{"compound": "La6In2CO", "space_group": "Fm-3m", "method": "mBEEF", "D(E) averaged from about 0.4 eV below to about 0.4 eV above E_F [states/eV per atom]": 0.540}
{"compound": "YPd4Zn8", "space_group": "C2/m", "system": "neutral Zn vacancy (12-fold site), 26-atom cell, from the pure elements", "method": "DFT (PBEsol)", "formation energy [eV]": 1.46}
{"compound": "Rh5Cu", "space_group": "P4/mmm", "system": "(101) surface plane, slab thickness = 10.4 Å", "method": "DFT (PBEsol)", "surface energy [J/m^2]": 2.63}
{"compound": "Sr4PbSe5", "space_group": "I4/m", "method": "SevenNet-l3i5 (machine-learned potential)", "lowest q = 0 optical phonon frequency ν_opt (minus sign if imaginary) [1/cm]": 28.74}
{"compound": "ullmannite-type IrSbSe", "space_group": "P213", "system": "(001) surface, 9.3 Å film", "method": "hybrid DFT (HSE06)", "IP [eV]": 5.20}
{"compound": "ordered CdI1.5Br0.5", "space_group": "Pm", "method": "r2SCAN+D3(BJ)", "computed band-gap energy [eV]": 2.82}
{"compound": "monoclinic ZrO2", "space_group": "P21/c", "system": "point defect Ru_Zr, 6.25% Ru doping", "method": "DFT (PBEsol)", "remark": "doubtful", "computed largest eigenvalue gap in the neighborhood of the Fermi level [eV]": 1.346, "expt.": "undoped ZrO2 (P21/c): band gap 5.3 eV"}
{"compound": "Ta4W3Mo4", "space_group": "C2/m", "system": "(110) surface plane, slab thickness = 13.3 Å", "method": "hybrid DFT (HSE06)", "D(E) averaged from about 0.2 eV below to about 0.2 eV above E_F [states/eV per atom]": 0.551}
{"compound": "ordered CrTa0.5Nb0.5C2", "space_group": "R-3m", "system": "(11-20) surface plane, slab thickness = 4.6 Å", "method": "DFT (PBEsol)", "net magnetic moment μ [μB/atom]": 0.09}
{"compound": "Rh2MoO6", "space_group": "P42/mnm", "system": "(001) surface plane, slab thickness = 9.0 Å", "method": "HISS", "remark": "doubtful", "CBM depth below vacuum [eV]": 3.41}
{"compound": "body-centered cubic V", "system": "(0001) surface plane, slab thickness = 10.6 Å", "method": "DFT (r2SCAN)", "D(E) averaged from about 0.2 eV below to about 0.2 eV above E_F [states/eV per atom]": 1.485}
{"compound": "In3Al3P2As4", "space_group": "C222", "method": "mBEEF", "computed largest eigenvalue gap in the neighborhood of the Fermi level [eV]": 1.658, "computed HOMO-LUMO energy gap ΔE_HL [eV]": 1.658}
{"compound": "Zr4NiS8", "space_group": "C2/m", "system": "point defect C_i^{×}, 26 atoms per supercell", "method": "hybrid DFT (HSE06)", "D(E) averaged from about 0.4 eV below to about 0.4 eV above E_F [states/eV per atom]": 0.285}
{"compound": "Ti3InAl2", "space_group": "P4/mmm", "system": "(110) surface plane, slab thickness = 8.1 Å", "method": "DFT (PBEsol)", "computed band-gap energy [eV]": 0.00}
{"compound": "Sr2ZnPAs", "space_group": "Cmc21", "method": "HISS", "computed lowest direct bandgap [eV]": 1.624, "directionally averaged hole effective mass (harmonic mean) [m0]": 0.367}
{"compound": "ordered Li3PTe3.5Se0.5", "space_group": "Pm", "method": "PET-OMat-S (machine-learned potential)", "volume per atom [Å³ per atom]": 29.4}
{"compound": "Ni4Cu3Al7", "space_group": "Amm2", "method": "r2SCAN-L", "D(E) averaged from about 0.4 eV below to about 0.4 eV above E_F [states/eV per atom]": 0.274}
{"compound": "Ta4C2SbAs", "space_group": "P-6m2", "method": "DFT (PBEsol)", "volume per atom [Å³ per atom]": 14.7}
{"compound": "Ba6IrO2", "space_group": "C2/m", "method": "DFT (PBEsol)", "enthalpy of formation [eV atom⁻¹]": -1.17}
{"compound": "Sr2NiGe2", "space_group": "C2/m", "system": "point defect v_Sr^{×} (8-fold site), 30-atom cell, μ_i = μ_i(pure element)", "method": "DFT (r2SCAN)", "formation energy [eV]": 2.47}
{"compound": "Bi3Te2Se2", "space_group": "C2/m", "system": "(110) surface plane, slab thickness = 8.3 Å", "method": "TASK", "CBM depth below vacuum [eV]": 3.92}
{"compound": "Ta2Nb4As3P3", "space_group": "C2", "system": "point defect P_As^{×} (next to 4 Nb and 2 Ta), 36-atom cell, μ_i = μ_i(pure element)", "method": "DFT (r2SCAN)", "formation energy [eV]": -0.64}
{"compound": "MgZrNi2", "space_group": "Fm-3m", "system": "(110) surface plane, slab thickness = 6.6 Å", "method": "DFT (PBEsol)", "D(E) averaged from about 0.2 eV below to about 0.2 eV above E_F [states/eV per atom]": 0.701}
{"compound": "PbFCl-type NdSF", "method": "PBEsol+U", "maximum atom-resolved spin moment [Bohr magnetons]": 2.853}